{"compound": "gamma-H4NI", "method": "PBEsol+D3(BJ)", "mean atomic volume [Å³ per atom]": 12.5}
{"compound": "Cs2ScInTe4", "space_group": "C2, monoclinic", "method": "r2SCAN", "mean atomic volume [Å³ per atom]": 45.2}
{"compound": "SiBr3 (disilicon hexabromide)", "space_group": "R-3, rhombohedral", "system": "at 2 GPa", "method": "rVV10", "mean atomic volume [Å³ per atom]": 29.0, "measured": "SiBr3 (C2/m) at ambient pressure: volume = 33.76 Å³/atom (173 K, diffraction)"}
{"compound": "CuAgGa2Br8", "space_group": "C2, monoclinic", "method": "r2SCAN", "mean atomic volume [Å³ per atom]": 31.8}
{"compound": "ordered In0.8Al0.2As", "space_group": "R3m, rhombohedral", "method": "PET-OMAD-S (machine-learned potential)", "mean atomic volume [Å³ per atom]": 27.1}
{"compound": "Hf3SiC", "space_group": "Pm-3m, cubic", "method": "BEEF-vdW", "mean atomic volume [Å³ per atom]": 17.2}
{"compound": "Ca3SSe2", "space_group": "P-3m1, trigonal", "method": "optPBE-vdW", "mean atomic volume [Å³ per atom]": 25.5}
{"compound": "BaNiSn3", "space_group": "I4mm, tetragonal", "method": "HSE06", "mean atomic volume [Å³ per atom]": 25.4}
{"compound": "CeFeGe3", "space_group": "I4mm, tetragonal", "system": "-2% uniaxial strain along [001]", "method": "CHGNet 0.3.0 (machine-learned potential)", "mean atomic volume [Å³ per atom]": 18.1}
{"compound": "α-GeTe", "space_group": "R3m", "system": "at 1.5 GPa", "method": "HSE06", "mean atomic volume [Å³ per atom]": 26.5, "measured": "GeTe (Fm-3m) at ambient pressure: volume = 27.27 Å³/atom (diffraction)"}
{"compound": "Y2PdAl6", "space_group": "P-3m1, trigonal", "method": "r2SCAN", "mean atomic volume [Å³ per atom]": 19.0}
{"compound": "Co4Pt", "space_group": "Immm, orthorhombic", "method": "PBEsol", "mean atomic volume [Å³ per atom]": 11.5}
{"compound": "Bi2S3 (bismuth sulphide)", "space_group": "C2/c, monoclinic", "method": "PET-OMat-S+D3(BJ) (machine-learned potential)", "mean atomic volume [Å³ per atom]": 27.1, "measured": "Bi2S3 (Pnma): volume = 25.35 Å³/atom (diffraction)"}
{"compound": "YWO4", "space_group": "Cmmm, orthorhombic", "system": "-1% biaxial strain in the (001) plane", "method": "BEEF-vdW", "mean atomic volume [Å³ per atom]": 13.2}
{"compound": "Cd2Pb2AsP2Sb", "space_group": "C2, monoclinic", "method": "PBEsol", "mean atomic volume [Å³ per atom]": 29.3}
{"compound": "MgTa2O6 (magnesium ditantalate)", "space_group": "P42/mnm, tetragonal", "system": "+0.8% uniaxial strain along [110]", "method": "PBEsol", "mean atomic volume [Å³ per atom]": 11.5, "measured": "unstrained MgTa2O6 (P42/mnm): volume = 11.38 Å³/atom (diffraction)"}
{"compound": "ordered In0.5Al0.5P", "space_group": "P3m1, trigonal", "system": "at 1 GPa", "method": "HSE06", "mean atomic volume [Å³ per atom]": 22.6}
{"compound": "CuAu-ordered InGaSb2", "space_group": "P-4m2", "method": "BLYP", "mean atomic volume [Å³ per atom]": 35.6}
{"compound": "BaPtZn", "space_group": "P63/mmc, hexagonal", "method": "HSE06", "mean atomic volume [Å³ per atom]": 26.4}
{"compound": "Ca4SnPbTe6", "space_group": "C2/m, monoclinic", "method": "HSE06", "mean atomic volume [Å³ per atom]": 33.0}
{"compound": "Na4BaSb2", "space_group": "R-3m, rhombohedral", "method": "r2SCAN", "mean atomic volume [Å³ per atom]": 31.6}
{"compound": "VMoP2", "space_group": "Pmc21, orthorhombic", "system": "2 + 2 superlattice", "method": "r2SCAN", "mean atomic volume [Å³ per atom]": 13.8}
{"compound": "CrB2", "space_group": "P63/mmc", "method": "r2SCAN+rVV10", "mean atomic volume [Å³ per atom]": 7.7, "measured": "CrB2 (P6/mmm): volume = 7.82 Å³/atom (diffraction)"}
{"compound": "Ra2YMoO6", "space_group": "Fm-3m", "method": "r2SCAN", "mean atomic volume [Å³ per atom]": 15.2}
{"compound": "VRuCoSi3", "space_group": "R3m, rhombohedral", "system": "at 3 GPa", "method": "SevenNet-l3i5 (machine-learned potential)", "mean atomic volume [Å³ per atom]": 13.8}
{"compound": "Ga3AlB3N7", "space_group": "R3m, rhombohedral", "system": "at 8 GPa", "method": "r2SCAN", "mean atomic volume [Å³ per atom]": 8.6}
{"compound": "ordered CdS0.5Se0.5", "space_group": "I41/amd, tetragonal", "system": "+1.5% biaxial strain in the (001) plane", "method": "r2SCAN", "mean atomic volume [Å³ per atom]": 22.0}
{"compound": "Pt4GaSi", "space_group": "P4/mmm", "method": "HSE12s+SOC", "mean atomic volume [Å³ per atom]": 15.6}
{"compound": "ordered HfGa0.5Al1.5", "space_group": "R-3m, rhombohedral", "method": "WC", "mean atomic volume [Å³ per atom]": 16.9}
{"compound": "MgZrIrGa", "space_group": "F-43m", "method": "LDA", "mean atomic volume [Å³ per atom]": 15.8}
{"compound": "perovskite lanthanum lutetium oxide", "system": "+1% uniaxial strain along [100]", "method": "r2SCAN", "mean atomic volume [Å³ per atom]": 14.7}
{"compound": "NiMoO3", "space_group": "R-3, rhombohedral", "system": "-1% biaxial strain in the (0001) plane", "method": "r2SCAN", "mean atomic volume [Å³ per atom]": 10.1}